{"compound": "rhombohedral K2Ge2O3", "space_group": "No. 166", "method": "r2SCAN+rVV10", "calculated band gap [eV]": 1.49}
{"compound": "orthorhombic MnGeO4", "space_group": "No. 65", "system": "temperature: 300", "method": "r2SCAN", "remark": "without scattering by spins", "lattice thermal conductivity in its best direction at 300 K by the Boltzmann equation in r2SCAN [W/(m K)]": 65.12, "mean lattice thermal conductivity with one isotope of each element at 300 K by the Boltzmann equation in r2SCAN [W/(m K)]": 47.26, "lattice thermal conductivity along a at 300 K by the Boltzmann equation in r2SCAN [W/(m K)]": 32.30, "lattice thermal conductivity along b at 300 K by the Boltzmann equation in r2SCAN [W/(m K)]": 39.73, "lattice thermal conductivity along c at 300 K by the Boltzmann equation in r2SCAN [W/(m K)]": 65.12}
{"compound": "tetragonal Ra4SnBi", "space_group": "No. 123", "method": "r2SCAN", "energy of formation [eV/atom]": -0.72}
{"compound": "ilmenite CdTiO3", "method": "r2SCANh, of the electrons alone, at long wavelengths", "birefringence": 0.153, "refractive index": 2.204}
{"compound": "tetragonal Sc2Ir4ZnAl", "space_group": "No. 123", "method": "r2SCAN", "shear modulus [GPa]": 93, "Young's modulus [GPa]": 242}
{"compound": "orthorhombic NO2F", "space_group": "No. 36", "method": "r2SCAN+rVV10", "net moment [μB/atom]": 0.00}
{"compound": "orthorhombic KCuO2", "space_group": "No. 71", "method": "Boltzmann equation in r2SCAN+U", "share of the lattice thermal conductivity that is tunnelling between modes at 300 K by the Boltzmann equation in r2SCAN+U [%]": 4.35, "ratio of the lattice thermal conductivity in r2SCAN+U at 300 K in the best direction to that in the worst": 5.9, "lattice thermal conductivity in r2SCAN+U at 300 K in the worst direction [W/(m K)]": 2.12, "mean width of the phonons, as a share of their frequency, in r2SCAN+U at 300 K [%]": 2.6, "mean lattice thermal conductivity at 300 K by the Boltzmann equation in r2SCAN+U [W/(m K)]": 5.91}
{"compound": "KSbP2S6", "space_group": "P21", "method": "r2SCAN+rVV10", "calculated least direct gap [eV]": 2.48, "observed": "band gap = 2.9 eV (powder, 295 K, UV-vis diffuse reflectance)"}
{"compound": "cubic Zn4B6O13", "space_group": "No. 217", "method": "r2SCAN", "volume [Å³/atom]": 9.1, "observed": "volume = 9.07 Å³/atom (5 K, diffraction)"}
{"compound": "TiMo2C2", "space_group": "Cmcm", "system": "(001) surface", "method": "r2SCAN", "surface energy [J/m2]": 2.20}
{"compound": "orthorhombic Co2P", "system": "(102) face", "method": "r2SCAN", "surface energy [J/m2]": 2.04}
{"compound": "orthorhombic MgIn2SnN4", "space_group": "No. 31", "system": "temperature: 300, grain: 20", "method": "Boltzmann equation in r2SCAN+rVV10", "mean lattice thermal conductivity at 300 K by the Boltzmann equation in r2SCAN [W/(m K)]": 46.49, "lattice thermal conductivity in its worst direction at 300 K by the Boltzmann equation in r2SCAN [W/(m K)]": 44.82, "ratio of the best direction's lattice thermal conductivity to the worst's at 300 K by the Boltzmann equation in r2SCAN": 1.08, "mean width of the phonons, as a share of their frequency, at 300 K by the Boltzmann equation in r2SCAN [%]": 0.34, "share of the lattice thermal conductivity that is tunnelling between modes at 300 K by the Boltzmann equation in r2SCAN [%]": 0.21, "mean lattice thermal conductivity in r2SCAN with dispersion forces at 300 K in grains of 20 nm [W/(m K)]": 5.64}
{"compound": "orthorhombic ZnAlON", "space_group": "No. 29", "system": "(010) face", "method": "r2SCAN", "surface energy [J/m2]": 1.13}
{"compound": "Ta2Se", "space_group": "C2/m", "method": "r2SCAN", "energy of formation [eV/atom]": -0.47}
{"compound": "V2Mn5Co2Al3", "space_group": "Immm", "method": "r2SCAN", "bulk modulus [GPa]": 108}
{"compound": "LiBe11NbO13", "space_group": "P3m1", "method": "r2SCAN", "shear modulus [GPa]": 155, "Young's modulus [GPa]": 374}